Calculated properties

formula  symmetry  system  functional  remark  result  experiment
CuInSiS4  No. 82  -  DFT (r2SCAN)  -  lowest optical phonon at the zone centre (negative if imaginary) 84.51 cm⁻¹; mean electronic relative permittivity 6.219; long-wavelength refractive index (mean over directions) 2.494  -
Ba3Y  Cmmm  -  HISS  -  density of states within about 0.2 eV of the Fermi level 1.017 states/eV per atom; mean Fermi velocity 2.438 10⁵ m/s  -
ordered NaBeAs0.25P0.75  No. 107  -  DFT (r2SCAN)  without LO-TO splitting  top optical phonon 588 cm-1  -
TaNi2Al3  No. 123  -  DFT (r2SCAN)  -  resistivity from phonons at 300 K (in the basal plane) 13.34 μΩ cm; resistivity from phonons at 300 K (along c) 13.75 μΩ cm; electron-phonon coupling constant λ 0.292; electrons' mean free path at 300 K 12.38 nm  -
RbK2LaBr6  R3  -0.5% biaxial strain in the (0001) plane  DFT (r2SCAN)  without LO-TO splitting  top optical phonon 159 cm-1  -
BaSrCaSeO6  F-43m  -  hybrid DFT (HSE06)  -  volume 13.3 Å³/atom  -
Sc2InAlN4  P4mm  +0.75% biaxial strain in the (001) plane  TPSSh  -  calculated smallest direct gap 1.148 eV  -
InSbGeTe4  No. 160  +2% biaxial strain in the (0001) plane  HSEsol+SOC  -  calculated smallest direct gap 0.414 eV  -
D019 Ni3Sn  -  +1.6% biaxial strain in the (10-10) plane  hybrid DFT (HSE06)  -  density of states within about 0.2 eV of the Fermi level 0.327 states/eV per atom; energy relative to the unstrained cell 6.140 meV/atom; mean in-plane stress, positive in tension 4.798 GPa  -
Hf3Te2SH3Br3  No. 8  -  r2SCAN+D3(BJ)  -  density 7.343 g/cm³; mean distance to the nearest neighbour 2.412 Å; lattice constant a 6.238 Å; lattice constant b 10.80 Å; lattice constant c 7.434 Å; β of the conventional cell 105.8 °  -
Ca2AuO2Br  No. 166  -1.5% biaxial strain in the (0001) plane  r2SCAN+D3(BJ)  -  mean electronic relative permittivity 4.095; long-wavelength refractive index (mean over directions) 2.023; birefringence (extraordinary less ordinary index) -0.052  -
MgZn4O5  C2/m  -  DFT-PBEsol  -  lowest optical phonon at the zone centre (negative if imaginary) 122.1 cm⁻¹; mean electronic relative permittivity 4.910; mean lattice thermal conductivity at 300 K 6.933 W/(m K); mean lattice thermal conductivity at 300 K with a single isotope of each element 6.987 W/(m K); long-wavelength refractive index (mean over directions) 2.216  -
SrRhGeSi2  No. 107  -  SCAN+rVV10  -  calculated band gap 0.00 eV  -
PtPdSe4  No. 12  -1.5% biaxial strain in the (100) plane  HISS  -  density of states within about 0.2 eV of the Fermi level 0.169 states/eV per atom  -
PtZnAu2  I4/mmm  -  DFT-PBEsol  -  volume 15.7 Å³/atom  -
Be2Pb2P3Sb  C2  -  PET-OMat-S (machine-learned potential)  -  shear modulus (Hill average) 32.32 GPa; Young's modulus (Hill average) 81.72 GPa; Poisson's ratio (Hill average) 0.264; longitudinal speed of sound in a polycrystal 4.163 km/s; transverse speed of sound in a polycrystal 2.357 km/s; elastic Debye temperature 274.1 K  -
lanthanum diselenide (LaSe2)  No. 12  -  DD-RSH-CAM  -  calculated band gap 2.04 eV  LaSe2 (P21/c): band gap 1.06 eV (film, optical transmission)
ZrTeSe2S2  P-1  -  DFT (r2SCAN)  -  mean electron mass 0.19 m_e  -
CaGeTe2  R-3m  at 4 GPa  r2SCAN0  -  calculated smallest direct gap 2.630 eV  -
NbOClBr2  C2  -0.8% uniaxial strain along [100]  r2SCAN+D3(BJ)-ATM  -  volume 25.4 Å³/atom  -
WMoRu5Ir  No. 38  -  HISS+SOC  -  density of states within about 0.2 eV of the Fermi level 0.578 states/eV per atom  -
Ba2Ag2SeTeF2  No. 99  +1.5% biaxial strain in the (100) plane  DFT-PBEsol  without LO-TO splitting  top optical phonon 246 cm-1  -
BAl3Sb4  No. 160  at 0.5 GPa  MACE-MPA-0 (machine-learned potential)  -  volume 26.9 Å³/atom  -
Ru3As2P10  No. 1  -  hybrid DFT (HSE06)  -  energy of formation -0.56 eV/atom  -
LiIrTe2  No. 164  -  DFT-PBEsol  -  energy of formation -0.51 eV/atom  -
Na2CN2  C2/m  -  DFT (r2SCAN)  -  volume 12.7 Å³/atom  -
HfTi2IrAu2Al3  No. 38  -  r2SCAN+SOC  -  energy of formation -0.76 eV/atom  -
Ta4WMoRu2  Amm2  -  PET-OMAD-S (machine-learned potential)  -  lowest optical phonon at the zone centre (negative if imaginary) 105.4 cm⁻¹  -
InGa3N2As2  P3m1  -  PET-MAD-S 1.6 (machine-learned potential)  -  elastic constant C44 30.36 GPa; Poisson's ratio (Hill average) 0.336; Vickers hardness (empirical estimate) 5.012 GPa; longitudinal speed of sound in a polycrystal 4.771 km/s; transverse speed of sound in a polycrystal 2.370 km/s; elastic Debye temperature 304.3 K  -
ordered Cs0.5Rb0.5CaSb  No. 99  -  DFT-PBEsol  doubtful  hole mass (harmonic mean over directions) 0.947 m_e  -
potassium tantalate (KTaO3)  No. 65  -  DFT-PBEsol  doubtful  mean lattice thermal conductivity at 300 K 6.540 W/(m K); mean lattice thermal conductivity at 300 K with a single isotope of each element 6.556 W/(m K)  KTaO3 (Pm-3m): thermal conductivity 13.4 W/(m K) (300 K, 3-omega)
MoTaS2Se2  No. 187  -  r2SCAN+D3(BJ)  -  bulk modulus 54 GPa  -